compound	symmetry	case	observed	method	remark	result
Li8GeO6	P63cm	+1% uniaxial strain along [1-100]	unstrained Li8GeO6 (P63cm): a = 5.501, c = 10.722 Å (diffraction)	GGA-PBEsol	-	lattice constant a 5.519 Å; lattice constant c 10.68 Å; density 2.659 g/cm³; mean distance to the nearest neighbour 1.882 Å; shortest distance from Ge to its first shell of neighbours 1.761 Å; longest distance from Ge to its first shell of neighbours 1.804 Å
rhombohedral ordered Mg0.25Cd0.75S	R3m, no. 160	+1.6% uniaxial deformation along [0001]	-	MACE-MPA-0 (machine-learned potential)	-	energy relative to the unstrained cell 1.313 meV/atom; uniaxial stress, positive in tension 1.049 GPa
rhombohedral Ti2Si3C5	R3m, no. 160	same cell size and shape as Nb2Si3C5	-	GGA-PBEsol	-	theoretical smallest direct gap 1.308 eV
rhombohedral GaInLu2O6	R3, no. 146	-	-	SevenNet-l3i5 (machine-learned potential)	without LO-TO splitting	highest zone-center phonon 604 cm⁻¹
AgCrSSe	R3m	+1.5% uniaxial strain along [0001], other dimensions held	-	DFT-LDA	-	largest spin moment on one atom 3.192 μB
monoclinic Mn3Nb3Li4Te2O16	Cm, no. 8	+2.4% uniaxial deformation along [010]	-	HSE06 hybrid DFT	not the ground state	magnetic moment 0.50 μB per atom
rhombohedral AlGaO3	R-3, no. 148	(0001) in-plane biaxial strain of -1.5%	-	GGA-PBE	-	energy relative to the unstrained cell 6.918 meV/atom; mean in-plane stress, positive in tension -7.648 GPa
Pt2Pd2GeSi3	Pm	-	-	MS2	-	volume 15.0 Å³ per atom
4H-SiC	P63mc	-0.75% biaxial strain in the (0001) plane	unstrained SiC (4H, P63mc): band gap 3.2 eV (indirect)	HSE06@PBE	-	theoretical band gap 3.13 eV
rhombohedral La2NP	R-3m, no. 166	(0001) in-plane biaxial strain of -1.5%	-	GGA-PBE	-	volume 22.4 Å³ per atom
hexagonal TaNiN2	P-6m2, no. 187	-	-	GGA-PBE	-	density 10.81 g/cm³; mean distance to the nearest neighbour 2.162 Å; lattice constant a 2.966 Å; lattice constant c 5.395 Å; mean distance from the Ni site to its 6 nearest neighbours 2.218 Å
In2NSb	P-4m2	-	-	MACE-MPA-0 (machine-learned potential)	doubtful: it relaxed to a cell whose proportions differ from the given one's by over 8%	volume 24.2 Å³ per atom